Computed values

Q: What does DD-RSH-CAM give for Na2CsNbO4 (space group I-42m) (on the lattice of Na2TlNbO4)?
A: The calculated smallest direct gap is 7.699 eV.

Q: What does HSE06 give for MgZn3Si4As8 (space group P1, no. 1)?
A: The calculated smallest direct gap is 1.874 eV.

Task: estimate the HISS result for AgCu2AsSe4 (space group I-42m) (remark: doubtful).
Answer: calculated smallest direct gap 1.181 eV

Q: What does r²SCAN give for monoclinic cobalt diarsenide?
A: The calculated smallest direct gap is 0.300 eV.
When it is measured, the band gap is 0.35 eV (thermal gap, approximate).

Q: What does HISS give for KAg3ZrSe4 (space group P-43m) (+1.6% uniaxial strain along [110])?
A: The calculated smallest direct gap is 3.196 eV, the energy relative to the unstrained cell is 0.295 meV/atom and the uniaxial stress, positive in tension is 0.197 GPa.

Q: What does HSE06 give for SrCaS2 (space group R-3m, no. 166)?
A: The calculated smallest direct gap is 4.123 eV.

Q: What does GLLB-SC give for CdZnSeTe (space group Pmm2, no. 25) (biaxially strained by +1% in the (001) plane)?
A: The calculated smallest direct gap is 1.196 eV.

Q: What does PBEsol give for orthorhombic barium disilicide (biaxially strained by +1.6% in the (010) plane)?
A: The calculated smallest direct gap is 0.799 eV.
Measurements on BaSi2 (Pnma) find a smallest direct gap of 1.39 eV (film, 500 nm, 295 K, direct absorption edge from photocurrent spectrum).

Task: estimate the r²SCAN result for In3P2Sb (space group I-4m2).
Answer: calculated smallest direct gap 0.294 eV

Task: estimate the HSE06 result for Zn5S3Te2 (space group C2, no. 5) (uniaxially strained by -3% along [010]).
Answer: calculated smallest direct gap 2.538 eV, energy relative to the unstrained cell 3.251 meV/atom and uniaxial stress, positive in tension -1.440 GPa

Q: What does evGW@r2SCAN give for MgScAlO4 (space group R3m, no. 160)?
A: The calculated smallest direct gap is 7.349 eV.

Q: What does HSE06 give for geikielite (magnesium titanate)?
A: The calculated smallest direct gap is 5.324 eV.
In the lab, it shows a band gap of 3.7 eV (geikielite).

Q: What does HSE06 give for rock-salt gallium nitride (uniaxially strained by +2% along [001], zero transverse strain)?
A: The calculated smallest direct gap is 3.699 eV.
Experimentally, unstrained GaN (wurtzite, P63mc) has a band gap of 3.5 eV.

Task: estimate the RS-DDH+SOC result for NaSr2LaS4 (space group P2/m, no. 10).
Answer: calculated smallest direct gap 3.130 eV

Q: What does r2SCAN+rVV10 give for CaPb2F6 (space group Immm, no. 71) (at the lattice parameters of SrPb2F6)?
A: The calculated smallest direct gap is 5.101 eV.

Q: What does ωB97X give for SrSc2TiO6 (space group P-3m1, no. 164) (at the lattice parameters of SrSc2HfO6)?
A: The calculated smallest direct gap is 8.428 eV.

Q: What does PBEsol give for HfPtSi (space group F-43m, no. 216) (uniaxially strained by +2% along [001])?
A: The calculated smallest direct gap is 2.085 eV.

Task: estimate the HSE06 result for Al2SeSTe (space group Cc, no. 9).
Answer: calculated smallest direct gap 3.566 eV

Task: estimate the PBEsol+U result for MgHg2Zn3S6 (space group P3m1, no. 156) (under an applied pressure of 2 GPa).
Answer: calculated smallest direct gap 0.854 eV

Task: estimate the PBEsol result for In2AlP3 (space group P6_3mc, no. 186).
Answer: calculated smallest direct gap 1.204 eV

Task: estimate the r²SCAN result for BaIn2O4 (space group I4_1/amd, no. 141).
Answer: calculated smallest direct gap 2.364 eV
Experiment gives BaIn2O4 (monoclinic, P21/c) a band gap of 2.8 eV (powder, diffuse reflectance).

Q: What does r2SCANh give for Ca2PdSe (space group R-3m, no. 166)?
A: The calculated smallest direct gap is 0.910 eV.

Q: What does r²SCAN give for AlB2P2As (space group Imm2, no. 44) (biaxially strained by -0.5% in the (100) plane)?
A: The calculated smallest direct gap is 0.608 eV.

Task: estimate the PBEsol result for RbLiSeO4 (space group F-43m, no. 216).
Answer: calculated smallest direct gap 3.899 eV